C2Si [P3m1]; DFT-PBEsol; mean electronic dielectric constant ε_∞: 7.118; directionally averaged long-wavelength refractive index: 2.668; extraordinary minus ordinary refractive index: -0.041
NbV [Pm-3m]; rVV10 (remark: without LO-TO splitting); maximum zone-center phonon frequency (no LO-TO splitting): 241 cm-1
diamond-cubic Ge; DFT (LDA); V/N: 21.8 Å^3/atom; vs experimental value: volume 22.63 Å³/atom (298 K, diffraction)
N3TaW2 [P-6m2]; DFT-r2SCAN; D(E) averaged from about 0.4 eV below to about 0.4 eV above E_F: 0.372 states/eV per atom
rhombohedral perovskite AlBiO3, -1.5% equibiaxial strain in (0001); PET-OMAD-S+D3(BJ) (machine-learned potential); V/N: 10.5 Å^3/atom
Cd2O8SSe [Amm2]; mBJ; calculated E_g: 5.05 eV
In6GaP7 [R3m]; SevenNet-0 (machine-learned potential); elastic stiffness c44: 27.41 GPa; ν_VRH: 0.283; estimated Vickers hardness (empirical correlation): 4.407 GPa; longitudinal acoustic velocity (polycrystalline average): 4.621 km s⁻¹; polycrystalline shear wave velocity: 2.542 km s⁻¹; elastic Debye temperature θ_D: 286.1 K
ordered In0.25Ga0.75Sb [P3m1]; DFT-PBEsol (remark: without LO-TO splitting); maximum zone-center phonon frequency (no LO-TO splitting): 212 cm-1
CdCl4Mn, two-dimensional crystal, uniaxially strained in-plane by +2%, normal to a shortest lattice vector, remaining dimensions unchanged; PBE+U; net magnetic moment μ: 0.83 Bohr magnetons per atom
HNaS [R3m]; DFT (LDA); E_form: -0.86 eV per atom; vs experimental value: HNaS (R-3m): formation enthalpy -237.23 kJ/mol (298 K)
Cr2Te3 [R-3], [0001] axis strained uniaxially by +1.2%; SevenNet-l3i5 (machine-learned potential); ΔE vs. the undeformed cell: 0.458 meV per atom; applied uniaxial stress (σ > 0 for tension): 0.472 GPa
ZnN4H8Br2 [C2/m]; DFT (LDA) (remark: doubtful); harmonic mean of the directional hole effective masses: 1.981 m₀
HfO8Si3 [C2/m]; DFT-PBEsol; V/N: 8.9 Å^3/atom
ordered AlP0.5As0.5 [R3m], -3% equibiaxial strain in (0001); GFN1-xTB (tight binding); ΔE vs. the undeformed cell: 19.08 meV per atom; average of the two in-plane principal stresses (tension taken as positive): -4.977 GPa
As2B4NP [Pmm2], under 1.5 GPa pressure; r2SCAN+D4; calculated E_g: 0.00 eV
C11b Ni2Ta; DFT-r2SCAN; D(E) averaged from about 0.2 eV below to about 0.2 eV above E_F: 0.406 states/eV per atom; ⟨v_F⟩: 4.394 10⁵ m/s